Simulation summary

| formula | space group | system | observed | method | remark | result |
|---|---|---|---|---|---|---|
| tetragonal Al4CoRh2 | P4/mmm, #123 | neutral antisite aluminum on the cobalt sublattice, supercell size: 28 atoms | - | AM05 | - | near-Fermi-level density of states (DOS, window half-width ≈ 0.4 eV) 0.415 states/eV per atom; spin polarisation in the vicinity of the Fermi level 3.54 %; net spin magnetic moment per cell 0.904 μ_B; largest atomic spin magnetic moment 0.410 μ_B |
| orthorhombic Ag2CdS4Si | Pmn21, #31 | - | a = 7.957 Å (single crystal, 294 K, single-crystal X-ray diffraction, on the paper's own axes) | r²SCAN | - | unit-cell parameter a 7.649 Å; b-axis lattice constant 7.043 Å; unit-cell parameter c 6.606 Å |
| α-CsReO4 | I41/amd | (001) surface, 7.3 Å film | - | LDA | - | electron affinity 3.22 eV |
| cubic BaCaO6ScTa | F-43m, #216 | - | - | G0W0+BSE | - | lowest direct exciton binding energy 0.469 eV; n at 589 nm including e–h interaction 2.214 |
| EuHg | Pm-3m | (110) surface, 10.7 Å film | - | PET-OMat-S (machine-learned potential) | - | γ_surf 0.48 J/m² |
| Ca2CdO3 | Immm | (001) surface, 20.0 Å film | - | HSE06 | - | computed smallest direct gap 2.622 eV |
| Pb3HfZr2O9 | P3m1 | Sr substituting for Pb (site 3 of 3), 1 in 9 | - | HSE06 | - | computed width of the largest electronic gap close to E_F 4.425 eV; computed gap between the highest occupied and lowest unoccupied levels 4.425 eV |
| KHBr2 | I4/mcm | (100) surface, 3.6 Å film | - | HSE06 | - | computed smallest direct gap 5.845 eV |
| cubic AcHO | F-43m, #216 | - | - | TM | - | computed smallest direct gap 3.806 eV |
| Ca3Au4Zn2In2 | P-3m1 | neutral In-on-Zn antisite, 33-atom cell, from the pure elements | - | r²SCAN | - | energy of formation -0.28 eV |
| orthorhombic MgSc5SnZr | Amm2, #38 | - | - | PBEsol | - | B_0 67 GPa |
| rhombohedral CuSiSr2(11-20) surface | R3m, #160 | 8.3 Å thick film | - | r²SCAN | - | average nearest-neighbour interatomic distance 2.693 Å; film thickness measured between the outermost atomic centers 6.524 Å; shortest interatomic distance 2.298 Å |
| trigonal BNi2Sc | P3212, #153 | substitutional platinum on the nickel site, 1 of 18 replaced | - | r²SCAN | - | unit-cell parameter a 4.865 Å; unit-cell parameter c 7.140 Å; average distance from the impurity site to the 2 nearest atoms 2.052 Å; volume change per atom 1.404 % |
| monoclinic C3Sc2W2(110) surface | C2/m, #12 | 9.1 Å thick film | - | PBEsol | - | near-Fermi-level density of states (DOS, window half-width ≈ 0.2 eV) 0.595 states/eV per atom |
| rhombohedral Ba2CaSr(11-20) surface | R3m, #160 | 4.2 Å thick film | - | SevenNet-l3i5 (machine-learned potential) | doubtful: the cells may differ in a second way, such as a distortion that only some of them made, so their differences needn't come from the stated change | γ_surf 0.19 J/m² |
| trigonal Cd7MgSe4Te4 | P3m1, #156 | neutral selenium-site vacancy (site 1 of 4), pure-element reservoirs, 48-atom supercell | - | HSE06 | doubtful: it includes the strain energy of another functional's geometry | energy of formation 3.21 eV |
| L12 Fe3Ge | - | substitutional nickel on the iron site, 1 of 24 replaced | - | r²SCAN | - | substitution energy E_sub 0.05 eV |
| orthorhombic GeSnTe3(010) surface | Ima2, #46 | 12.6 Å thick film | - | HSE06 | doubtful: it includes the strain energy of another functional's geometry | γ_surf 0.07 J/m² |
| orthorhombic As2Ga3N | Pmm2, #25 | neutral nitrogen-site vacancy, supercell size: 24 atoms | - | LDA | doubtful | net spin magnetic moment per cell 0.306 μ_B; largest atomic spin magnetic moment 0.024 μ_B |
| monoclinic Br4F2OsRb2 | C2/m, #12 | substitutional tantalum on the osmium site, 1 of 4 replaced | - | HSE06 | doubtful: it includes the strain energy of another functional's geometry | substitution energy E_sub -4.96 eV |
| monoclinic GeSn | Cm, #8 | substitutional phosphorus on the germanium site (next to 2 Ge and 2 Sn), 1 of 18 replaced | - | HSE06 | - | near-Fermi-level density of states (DOS, window half-width ≈ 0.4 eV) 0.101 states/eV per atom |
| monoclinic Ga8Se5Te3 | Pm, #6 | neutral native tellurium interstitial, pure-element reservoirs, 32-atom supercell | - | LDA | doubtful: it includes the strain energy of another functional's geometry | energy of formation 1.38 eV |
| K2NbRuO6 | Fm-3m | neutral H interstitial, 40-atom cell, from the pure elements | - | r²SCAN | doubtful | energy of formation -0.46 eV |
| Mg14CoGe13O42 | R3 | - | - | LDA | - | largest atomic spin magnetic moment 3.107 μ_B |
| tetragonal AmClO | P4/nmm, #129 | - | - | HSE06 | doubtful | near-Fermi-level density of states (DOS, window half-width ≈ 0.4 eV) 0.000 states/eV per atom |
| Rb2TeBrCl3I2 | Cm | - | - | HSE06 | - | hole conductivity effective mass (directional harmonic mean) 1.468 m₀; energy of mixing ΔE_mix (reference states: Rb2TeBr4I2 and Rb2TeCl4I2, both in space group I4/m) 1.341 meV atom⁻¹ |
| monoclinic CoNi2Se4(001) surface | C2/m, #12 | 10.6 Å thick film | - | r2SCAN+SOC | - | work function φ 5.34 eV |
| Ti3GaN2 | P63/mmc | - | - | PBEsol | - | near-Fermi-level density of states (DOS, window half-width ≈ 0.4 eV) 0.476 states/eV per atom |
| CoSi4 | P3121 | Sn substituting for Si (site 2 of 3), 1 in 24 | - | LDA | - | near-Fermi-level density of states (DOS, window half-width ≈ 0.4 eV) 0.237 states/eV per atom |
| orthorhombic Cu2InSn(100) surface | Pmmn, #59 | 6.1 Å thick film | - | HISS+SOC | - | work function φ 4.21 eV |
| trigonal Cu2Pt | P-3m1, #164 | - | - | rVV10 | doubtful: it includes the strain energy of another functional's geometry | E_f -0.05 eV atom⁻¹ |
| cubic Fe2Mg | Fd-3m, #227 | - | - | PBEsol+DMFT | - | maximum long-time d-shell magnetic moment in the paramagnetic phase 1.273 μ_B; maximum equal-time d-shell moment 2.086 μ_B |